{"formula": "trigonal barium disilicide", "case": "+1.5% biaxial strain in the (0001) plane", "xc": "HSEsol", "calculated bandgap [eV]": 0.00, "expt.": "unstrained BaSi2 (orthorhombic, BaSi2 type, Pnma): band gap 1.3 eV (300 K, indirect; one of two listed values)"}
{"formula": "silica", "sg": "C222₁", "case": "+1.5% uniaxial strain along [001]", "xc": "HSE06+BSE", "E_b (lowest direct exciton) [eV]": 1.343, "n_BSE(589 nm)": 1.550, "expt.": "unstrained SiO2 (amorphous): refractive index 1.46 (infrared); unstrained SiO2 (α-quartz, P3121): exciton binding energy 0.6 eV (single crystal, approximate, absorption edge minus first exciton peak)"}
{"formula": "stannite copper cadmium tin sulfide", "xc": "HSE06", "lowest optical phonon frequency at Γ (imaginary shown as negative) [cm^-1]": 62.72}
{"formula": "SiGe2P4", "sg": "Fd-3m", "xc": "optB86b-vdW", "remark": "doubtful: it includes the strain energy of another functional's geometry", "formation energy [eV atom⁻¹]": 0.20}
{"formula": "zinc titanium oxide Zn₆TiO₈", "sg": "Fm3̄m", "case": "+0.75% uniaxial strain along [111]", "xc": "PET-OMat-S (machine-learned potential)", "mean atomic volume [A^3/atom]": 10.8}
{"formula": "scandium aluminum nitride ScAl₂N₃", "sg": "Imm2", "xc": "HSE06", "mean atomic volume [A^3/atom]": 11.6}
{"formula": "MgYCu₂ intermetallic", "sg": "Fm3̄m", "xc": "HISS", "remark": "without LO-TO splitting", "highest-frequency Γ mode without LO–TO splitting [cm^-1]": 230}
{"formula": "BeZn₅SSe₅", "sg": "Pm", "xc": "B1WC", "calculated minimum direct band gap [eV]": 2.597}
{"formula": "Lu₂AsBi", "sg": "R3̄m", "xc": "PBEsol", "lowest optical phonon frequency at Γ (imaginary shown as negative) [cm^-1]": 87.43}
{"formula": "platinum silicide Pt₃Si₂", "sg": "R3̄m", "xc": "HSE06", "remark": "without LO-TO splitting", "highest-frequency Γ mode without LO–TO splitting [cm^-1]": 453}
{"formula": "NbVS₃Te", "sg": "P3m1", "xc": "rVV10", "remark": "without LO-TO splitting", "highest-frequency Γ mode without LO–TO splitting [cm^-1]": 366}
{"formula": "barium digermanate", "sg": "P1̄", "xc": "PBEsol", "Debye temperature derived from elastic moduli [K]": 435.2}
{"formula": "CdPbSnS3", "sg": "Pmn21", "xc": "PET-MAD-S 1.6 (machine-learned potential)", "formation energy [eV atom⁻¹]": -0.63}
{"formula": "magnesium cadmium mercury selenide MgCdHgSe₃", "sg": "Imm2", "xc": "r2SCAN", "conduction-band effective mass [m₀]": 0.11}
{"formula": "lanthanum manganese oxide La₂MnO₄", "sg": "I4/mmm", "case": "at 16 GPa", "xc": "r2SCAN", "magnetic moment [μB per atom]": 0.00}
{"formula": "TiMo₂CN₂", "sg": "P3m1", "xc": "optB86b-vdW", "magnetic moment [μB per atom]": 0.05}
{"formula": "CoPt", "sg": "Pmma", "xc": "HSEsol", "remark": "not the ground state", "density of states N(E) averaged over approximately E_F ± 0.4 eV [states/eV per atom]": 0.353, "maximum zone-centre phonon frequency ω_max of the modelled cell [cm^-1]": 235.8, "largest single-site spin moment (m_max) [Bohr magnetons]": 2.398, "expt.": "CoPt (CuAuI type, P4/mmm): ordered moment 1.6 μB (for Co, ordered)"}
{"formula": "Ag2WS4", "sg": "I-42m", "case": "+3% uniaxial strain along [100], other dimensions held", "xc": "HSE06", "calculated bandgap [eV]": 1.98}
{"formula": "Tl2PbCl4", "sg": "C2/m", "xc": "PBEsol", "calculated bandgap [eV]": 2.71}
{"formula": "BaCu₂GeS₄", "sg": "P3₁21", "xc": "HSE06", "calculated bandgap [eV]": 2.41, "expt.": "band gap 2.49 eV (UV-vis diffuse reflectance)"}
{"formula": "Ge", "sg": "P43212", "xc": "WC", "calculated minimum direct band gap [eV]": 0.443}
{"formula": "ordered Ga₀.₈Al₀.₂P", "sg": "Imm2", "xc": "r2SCAN0", "calculated bandgap [eV]": 3.07}
{"formula": "tin cadmium mercury sulfide SnCdHg₃S₅", "sg": "R3m", "xc": "PBEsol", "formation energy [eV atom⁻¹]": -0.27}
{"formula": "Ba2SrCd2", "sg": "P-3m1", "xc": "LDA", "mean atomic volume [A^3/atom]": 34.5}
{"formula": "LaAg₄Ga₂ intermetallic", "sg": "I4/mmm", "xc": "HSE06", "density of states N(E) averaged over approximately E_F ± 0.2 eV [states/eV per atom]": 0.297}
{"formula": "zinc telluride", "sg": "P6₃mc", "case": "at 2 GPa", "xc": "PBEsol", "mean atomic volume [A^3/atom]": 26.9, "expt.": "ZnTe (F-43m) at ambient pressure: volume 28.22 Å³/atom (diffraction)"}
{"formula": "calcium orthostannate", "sg": "I4/mmm", "xc": "M06-SX", "mean atomic volume [A^3/atom]": 13.8, "expt.": "Ca2SnO4 (Pbam): volume 13.02 Å³/atom (diffraction)"}
{"formula": "silver platinum germanide AgPt₇Ge₂", "sg": "Cm", "xc": "SCAN+rVV10", "formation energy [eV atom⁻¹]": -0.25}
{"formula": "RbIO3", "sg": "R3m", "xc": "PBEsol", "lowest optical phonon frequency at Γ (imaginary shown as negative) [cm^-1]": 78.56}
{"formula": "BaLi₂AgZn intermetallic", "sg": "I4mm", "xc": "PBEsol", "mean atomic volume [A^3/atom]": 23.9}
{"formula": "VCu", "sg": "Pmma", "case": "on the lattice of VPt", "xc": "WC", "density of states N(E) averaged over approximately E_F ± 0.2 eV [states/eV per atom]": 1.079, "mean Fermi velocity ⟨v_F⟩ [10⁵ m/s]": 2.676}
{"formula": "CsTaOBr₂Cl₂", "sg": "C2", "xc": "r2SCAN", "remark": "doubtful: two programs disagree under PBEsol", "a-axis lattice constant [Å]": 12.94}